Computed values

When iron oxyfluoride (space group Pmn2_1, orthorhombic) (transition: Néel) is calculated with r2SCAN fit to orders, Monte Carlo, the T_N (fit to magnetic configurations) is 569 K. In experiments on FeOF (rutile, P42/mnm), the Néel temperature is 315 K (approximate, Mössbauer). When LaPtAs (lanthanum platinum arsenide) (space group I4/mmm, tetragonal) is calculated with PBE, the E_f is -0.95 eV atom⁻¹. When RaBaMn4P4 (space group P4/mmm) is calculated with r2SCAN, the ρ is 5.39 g/cm3, the decomposition energy ΔEd (compound minus competing phases) is 0 meV atom⁻¹ and the cohesive energy (E_coh) is 4.02 eV atom⁻¹. We ran r2SCAN+rVV10 on LuSbO3 (space group Pnma, orthorhombic) and found that its ρ is 8.21 g/cm3, its decomposition energy ΔEd (compound minus competing phases) is 143 meV atom⁻¹ and its cohesive energy (E_coh) is 5.78 eV atom⁻¹. When CsCoFeO4 (cesium cobalt iron oxide) (space group P312, trigonal) is calculated with r2SCAN, the average volume per atom is 18.1 Å3/atom. We ran HSE06 on LiRaSF (space group P4/nmm, tetragonal) and found that its E_f is -2.56 eV atom⁻¹. When magnesium hexafluorosilicate (space group R-3, rhombohedral) is calculated with DD-r2SCANH, the theoretical electronic band gap is 14.81 eV. When HfNiB (hafnium nickel boride) (space group F-43m, cubic) is calculated with PBE, the E_f is -0.33 eV atom⁻¹. When Mo2F7 (space group Cmcm) is calculated with r2SCAN+U, the highest magnetic moment on any atom is 1.55 μB, the spontaneous magnetization is 0.09 T and the lowest energy among non-FM spin configurations, referenced to FM is -36 meV per magnetic atom. When CsPbMoF6 (cesium lead molybdenum fluoride) (space group F-43m, cubic) is calculated with r2SCAN+U, the E_f is -2.78 eV atom⁻¹. When Ca2Mn2AsBr5 (space group P-3m1, trigonal) is calculated with r2SCAN+U+rVV10, the highest magnetic moment on any atom is 4.56 μB and the spontaneous magnetization is 0.00 T. We ran r2SCAN on WMnB (space group P-62m) and found that its ρ is 13.09 g/cm3, its decomposition energy ΔEd (compound minus competing phases) is 29 meV atom⁻¹, its cohesive energy (E_coh) is 6.13 eV atom⁻¹ and its DOS(EF) is 0.41 per eV per atom. When Li6NBr3 (space group I4/m) is calculated with derived from G0W0 from HSE06, the G₀W₀ quasiparticle gap opening relative to HSE06 is 1.19 eV. When potassium niobate (space group R-3, rhombohedral) is calculated with r2SCAN, the E_f is -2.75 eV atom⁻¹. In the lab, KNbO3 (orthorhombic perovskite, Amm2) shows a formation enthalpy of -1336 kJ/mol, or -2.769 eV/atom (powder, 298 K, oxide melt solution calorimetry with thermochemical cycle). When Rb3Ag3F13 (space group C2/m) is calculated with r2SCAN, the ρ is 4.12 g/cm3, the decomposition energy ΔEd (compound minus competing phases) is 29 meV atom⁻¹ and the cohesive energy (E_coh) is 2.98 eV atom⁻¹. When Rb4PbBr6 (rubidium lead bromide) (space group R-3c, rhombohedral) is calculated with r2SCAN+rVV10, the ρ is 4.15 g/cm3, the decomposition energy ΔEd (compound minus competing phases) is -7 meV atom⁻¹ and the cohesive energy (E_coh) is 3.14 eV atom⁻¹.